{"compound": "Sn2H6Cl5SeTa", "space_group": "Cmc2_1", "method": "DFT (LDA)", "theoretical minimum vertical band gap [eV]": 2.327}
{"compound": "Ti4AlGaC2", "space_group": "P-6m2", "method": "LAK", "atomic volume [Å³ per atom]": 14.1}
{"compound": "HfV2TiN2", "space_group": "Pm", "method": "SCAN", "remark": "doubtful: the cell's symmetry or starting geometry may have kept it from a lower structure", "electronic DOS in a window of about ±0.2 eV centered on the Fermi energy [states/eV per atom]": 0.668}
{"compound": "CaAg2", "space_group": "Imma", "system": "+2% biaxial strain parallel to (001), zero out-of-plane strain", "method": "DFT-r2SCAN", "average nearest-neighbor distance ⟨dNN⟩ [Å]": 2.936, "shortest Ca–neighbor distance in the first coordination shell [Å]": 3.270, "longest Ca–neighbour distance in the first coordination sphere [Å]": 4.099}
{"compound": "V4N", "space_group": "Pm-3m", "method": "SevenNet-0 (machine-learned potential)", "atomic volume [Å³ per atom]": 11.7}
{"compound": "Rb2PdSSe", "space_group": "Cm", "method": "PET-MAD-S 1.6 (machine-learned potential)", "Voigt–Reuss–Hill shear modulus [GPa]": 16.92, "Hill Young's modulus EH [GPa]": 43.38, "highest zone-center phonon frequency of the computed cell [cm-1]": 301.7, "energy difference ΔE with respect to the Imm2 ordered configuration [meV per atom]": -0.125, "νH": 0.282, "polycrystalline longitudinal sound velocity [km s⁻¹]": 3.469}
{"compound": "BaNiS2O8", "space_group": "R-3", "method": "LAK", "largest local magnetic moment (spin contribution) [Bohr magnetons]": 1.765}
{"compound": "LaRhSiP", "space_group": "P4/nmm", "method": "DFT-HSE06", "atomic volume [Å³ per atom]": 19.7}
{"compound": "skippenite (Bi2Se2Te)", "space_group": "R-3m", "system": "+2.4% uniaxial strain parallel to [0001]", "experiment": "unstrained Bi2Se2Te (alloy, R-3m): band gap = 0.25 eV (ARPES at 10-80 K)", "method": "rVV10", "theoretical energy band gap [eV]": 0.52}
{"compound": "Al6S2OSe6", "space_group": "Imm2", "method": "SevenNet-0 (machine-learned potential)", "atomic volume [Å³ per atom]": 24.4}
{"compound": "MoCo3Si2", "space_group": "P4/mmm", "system": "lattice fixed to that of MoRu3Si2", "method": "DFT-PBEsol", "magnetic moment [μ_B/atom]": 0.35}
{"compound": "Ti3CrTe6", "space_group": "R-3", "method": "DFT-HSE06", "remark": "doubtful", "largest local magnetic moment (spin contribution) [Bohr magnetons]": 3.712}
{"compound": "ScPt2Zn", "space_group": "Fm-3m", "method": "mBEEF", "electronic DOS in a window of about ±0.2 eV centered on the Fermi energy [states/eV per atom]": 0.499, "average Fermi velocity [10⁵ m/s]": 7.140}
{"compound": "WMoS2Se2", "space_group": "P3m1", "method": "PBEsol+DMFT", "largest lasting magnetic moment of any d shell in the paramagnetic regime [Bohr magnetons]": 0.000, "highest instantaneous on-site magnetic moment of the d electrons [Bohr magnetons]": 1.741}
{"compound": "Gd2Zn2In", "space_group": "P4/mbm", "method": "DFT-HSE06", "magnetic moment [μ_B/atom]": 3.06}
{"compound": "TeBr", "space_group": "P-1", "method": "GW (G0W0 from PBE)", "theoretical energy band gap [eV]": 1.47}
{"compound": "Sr5Se4Te", "space_group": "I4/m", "method": "DFT-r2SCAN", "C13 [GPa]": 14.31, "C33 [GPa]": 97.32, "C44 [GPa]": 21.14, "νH": 0.229, "polycrystalline longitudinal sound velocity [km s⁻¹]": 4.191, "transverse acoustic velocity vT in polycrystalline form [km s⁻¹]": 2.484}
{"compound": "C26H12Se8", "space_group": "P-1", "method": "r2SCAN+D3(BJ)", "effective mass of electrons [m_e]": 4.44}
{"compound": "Sc3Ir2Hg3", "space_group": "P-62m", "method": "MACE-MPA-0 (machine-learned potential)", "wavenumber of the lowest-lying optical phonon at the Brillouin zone centre (negative if imaginary) [cm-1]": 48.01}
{"compound": "MgZnSSe", "space_group": "R3m", "system": "biaxial ε∥ = -2%, (10-10) plane", "method": "AM05", "theoretical minimum vertical band gap [eV]": 2.085}
{"compound": "CaMgNiGa2", "space_group": "P4/mmm", "system": "at 6 GPa", "method": "DFT-r2SCAN", "electronic DOS in a window of about ±0.2 eV centered on the Fermi energy [states/eV per atom]": 0.428}
{"compound": "L21 FeCo2In", "experiment": "volume = 11.67 Å³/atom (diffraction)", "method": "BEEF-vdW", "atomic volume [Å³ per atom]": 13.5}
{"compound": "K2N2Cl", "space_group": "C2/m", "method": "v2-sregTM", "electronic DOS in a window of about ±0.2 eV centered on the Fermi energy [states/eV per atom]": 0.526}
{"compound": "ZrHf2GeO8", "space_group": "Cm", "method": "MACE-MPA-0+D3(BJ) (machine-learned potential)", "atomic volume [Å³ per atom]": 13.4}
{"compound": "Zr2Ru3CoSi2Ge", "space_group": "Amm2", "method": "PET-OMat-S (machine-learned potential)", "Voigt–Reuss–Hill shear modulus [GPa]": 75.59, "Hill Young's modulus EH [GPa]": 200.0, "νH": 0.323, "polycrystalline longitudinal sound velocity [km s⁻¹]": 5.942, "transverse acoustic velocity vT in polycrystalline form [km s⁻¹]": 3.041, "Debye temperature (elastic) [K]": 409.4}
{"compound": "Ta3SnSi", "space_group": "Cmmm", "method": "TM", "remark": "doubtful: the cell isn't fully relaxed", "ΔHf [eV per atom]": -0.28}
{"compound": "NaTaF6", "space_group": "P4_2/mcm", "method": "DFT-HSE06", "theoretical energy band gap [eV]": 8.49}
{"compound": "InGa3BP5", "space_group": "R3m", "system": "biaxial ε∥ = -0.75%, (11-20) plane", "method": "DFT-HSE06", "strain along the (11-20) plane normal [%]": 0.435}
{"compound": "Mg5BeNiO8", "space_group": "Immm", "method": "TASK", "remark": "doubtful", "hole effective mass (harmonic mean over directions) [m_e]": 3.086}
{"compound": "IrRu4Ag", "space_group": "P3m1", "system": "lattice fixed to that of IrCo4Ag", "method": "PBEsol+DMFT", "theoretical energy band gap [eV]": 0.00}
{"compound": "Pt3SSe2Te3", "space_group": "P3m1", "method": "r2SCAN+rVV10", "ΔHf [eV per atom]": -0.40}
{"compound": "MnCo3Ga2", "space_group": "P-3m1", "system": "at 6 GPa", "method": "DFT-r2SCAN", "cell parameter a [Å]": 3.987, "c-axis lattice parameter [Å]": 9.793, "calculated density [g/cm³]": 9.143, "average nearest-neighbor distance ⟨dNN⟩ [Å]": 2.412, "shortest Mn–neighbor distance in the first coordination shell [Å]": 2.429, "longest Mn–neighbour distance in the first coordination sphere [Å]": 2.493}